Computed values

At the evGW0@PBEsol level, tetragonal ordered CaHf0.5Ti0.5O3 (I4/m, #87) (P = 3 GPa) shows a theoretical minimum direct band gap of 5.405 eV.
According to rev-vdW-DF2, Mg2Sc2S3Te2 (P-3m1) has a theoretical minimum direct band gap of 1.709 eV.
At the HSE06+D3(BJ) level, monoclinic C2H4N2S2 (P21/c, #14) (P = 2 GPa) shows a theoretical minimum direct band gap of 3.277 eV.
At the SG4 level, α-PbO (P4/nmm, #129) ([100]–[001] shear strain: +6.75%) shows a theoretical minimum direct band gap of 2.242 eV. Measurements on unstrained PbO (P4/nmm) find a smallest direct gap of 2.84 eV (300 K, optical absorption).